First-principles data

compound & symmetry & system & theory & result & experiment \\
\hline
wurtzite ZnTe & P63mc & - & HSE06 & calculated minimum direct band gap 2.041 eV & ZnTe (P63mc): band gap 2.3 eV (nanostructure, micro-photoluminescence of single nanowires at room temperature) \\
Mn2CoNiGe2 & P-6m2 & (0001) plane strained biaxially by -1.5% & rev-vdW-DF2 & DOS near E_F (about ±0.2 eV) 0.781 states/eV per atom; spin polarization near the Fermi level -21.23 %; largest on-site spin moment 2.531 μB; strain energy per atom 7.351 meV/atom; mean in-plane stress σ_∥ (positive = tensile) -6.237 GPa & - \\